Calculated properties

TaVW4 in P4/mmm, (110) surface, 4.4 Å film by DFT (PBEsol) -> γ_surf 3.35 J m⁻²
Sn₃Ge₄Si₅ in Pm, No. 6, Ge-site C (next to 2 Ge and 2 Si), 1 in 8 by hybrid DFT (HSE06) -> DOS within ~0.4 eV of E_F 0.068 states/eV per atom
D0c Pt₃Al by TM -> DOS within ~0.4 eV of E_F 0.508 states/eV per atom
VW in Imma, No. 74, (001) facet, 8.7 Å film by PET-OMAD-S (machine-learned potential) -> γ_surf 3.14 J m⁻²
Al₂GeO₅ in Cmcm, No. 63 by MACE-MPA-0+D3(BJ) (machine-learned potential) -> ΔE_f -2.71 eV atom⁻¹
EuMg2Si2 in Fmmm by DFT (PBEsol) -> net spin moment 1.41 μB per atom
ruthenium in R3̄m, No. 166, neutral vacancy (site 2 of 2), 36-atom cell, from the pure elements by DFT (r2SCAN) -> ΔE_f 2.66 eV
In₃Te₄ in P4̄3m, No. 215 by OFR2 -> DOS within ~0.4 eV of E_F 0.501 states/eV per atom
Ca₂Ag₅Zn₂ in P4/mmm, No. 123, Zn-site Au, 1 in 8 by PET-OMat-S (machine-learned potential) (remark: doubtful: it relaxed to a cell whose proportions differ from the given one's by over 8%) -> energy of substitution -0.53 eV
MgS₂ in R3̄m, No. 166, (112̄0) facet, 3.9 Å film by DFT (PBEsol) -> electron affinity (EA) 3.90 eV
CoPt₂Al₄ in P2/m, No. 10 by PET-OMat-S (machine-learned potential) -> G_Hill 81.88 GPa, isotropic Young's modulus in the Voigt–Reuss–Hill (VRH) scheme 208.1 GPa, max. Γ phonon freq. (computed cell) 407.8 1/cm, Poisson's ratio (Voigt–Reuss–Hill average) 0.270, longitudinal acoustic velocity (polycrystalline average) 5.389 km s⁻¹, polycrystalline shear wave velocity 3.023 km s⁻¹
GeBi₂Te₄ in R3̄m, No. 166, Bi-site Cd, 1 in 8 by DFT (LDA) (remark: doubtful: it includes the strain energy of another functional's geometry) -> energy of substitution 0.40 eV
Pt2Cu5 in C2/c, (001) surface, 10.2 Å film by hybrid DFT (HSE06) (remark: doubtful: it includes the strain energy of another functional's geometry) -> γ_surf 1.81 J m⁻²
VMo in P4/nmm, No. 129, (100) facet, 12.2 Å film by DFT (LDA) -> workfunction 4.34 eV
MoCu₄Ni₃ in Pmm2, No. 25 by PET-OMat-S (machine-learned potential) -> G_Hill 58.74 GPa, isotropic Young's modulus in the Voigt–Reuss–Hill (VRH) scheme 158.3 GPa, max. Γ phonon freq. (computed cell) 296.1 1/cm, Poisson's ratio (Voigt–Reuss–Hill average) 0.347, longitudinal acoustic velocity (polycrystalline average) 5.253 km s⁻¹, polycrystalline shear wave velocity 2.540 km s⁻¹
Ca₂Ni₄Al₃Ga in C222, No. 21 by DFT (PBEsol) -> ΔE_f -0.41 eV atom⁻¹
ZnBi2O6 in P-31m, (11-20) surface, 10.9 Å film by DFT (PBEsol) -> calculated minimum vertical band gap 0.627 eV; vs experiment: bulk ZnBi2O6 (P42/mnm): band gap = 1.7 eV (powder, optical band gap)
Na₂TiO₃ in C2/c, No. 15, (001) facet, 7.5 Å film by PBEsol+U (remark: doubtful: it includes the strain energy of another functional's geometry) -> γ_surf 1.06 J m⁻²
TaNbW₄ in P1̄, No. 2 by DFT (r2SCAN) -> average distance between Nb and its 8 nearest neighbours 2.794 Å
Ba₂Pd₄AuSn₃ in C222, No. 21, Sn-site Sb (5-fold site), 1 in 9 by vdW-DF2 (remark: doubtful: it includes the strain energy of another functional's geometry) -> energy of substitution -0.10 eV
V3Mo5N8 in P2/m, neutral V vacancy (site 1 of 2), 32-atom cell, from the pure elements by optB88-vdW (remark: doubtful: it includes the strain energy of another functional's geometry) -> ΔE_f 1.89 eV
Cd5ZnS3Te3 in Cm, neutral S-on-Te antisite (site 3 of 3), 36-atom cell, from the pure elements by PET-OMat-S+D3(BJ) (machine-learned potential) -> ΔE_f -0.57 eV
PdSeICl in P-1, sheet, 1 layer by r2SCAN+rVV10 -> electron affinity (EA) 4.76 eV
Sc₄Au₃Ge in R3̄m, No. 166, neutral Sc vacancy defect (14-fold site), 32-atom cell by DFT (r2SCAN) (remark: doubtful: the average over energy may be far from the value at the Fermi level itself, and can even change the other way) -> DOS within ~0.4 eV of E_F 0.618 states/eV per atom
YAgS₂ in C2, No. 5 by DFT (r2SCAN) -> volume per atom 22.2 Å^3/atom
NbMo₆ in R3̄, No. 148, (101̄0) facet, 10.2 Å film by HSE12s -> workfunction 4.27 eV
Bi₄Te₄SO in P2/m, No. 10 by DFT (LDA) (remark: doubtful: it includes the strain energy of another functional's geometry) -> mixing energy relative to Bi₂Te₂S and Bi₂Te₂O in the R3̄m structure 21.46 meV/atom
CdPtGe in Pnma, No. 62 by PET-OMAD-S (machine-learned potential) (remark: doubtful: it relaxed to a cell whose proportions differ from the given one's by over 8%) -> ΔE_f -0.34 eV atom⁻¹
Sn3Ge8Si3 in Cm, Al substituting for Ge (site 5 of 8), 1 in 16 by DFT (r2SCAN) -> length of lattice vector a 13.65 Å, unit cell dimension b 4.075 Å, length of lattice vector c 12.42 Å, average bond length at the dopant site (4 nearest neighbors) 2.486 Å, ΔV/V (per-atom volumes) 0.137 %
Ag₄Cu in P4/nmm, No. 129, (100) facet, 5.7 Å film by MEAM (force field) (remark: doubtful: the cells may differ in a second way, such as a distortion that only some of them made, so their differences needn't come from the stated change) -> γ_surf 0.98 J m⁻²
RbCdCrCl₆ in P312, No. 149, Cr-site Mn, 1 in 6 by DFT (r2SCAN) -> calculated ε(lowest unoccupied) − ε(highest occupied) 0.786 eV
AlGa₃TeS₂Se in Cm, No. 8 by GW (G0W0 from PBEsol) -> calculated band gap E_g 1.61 eV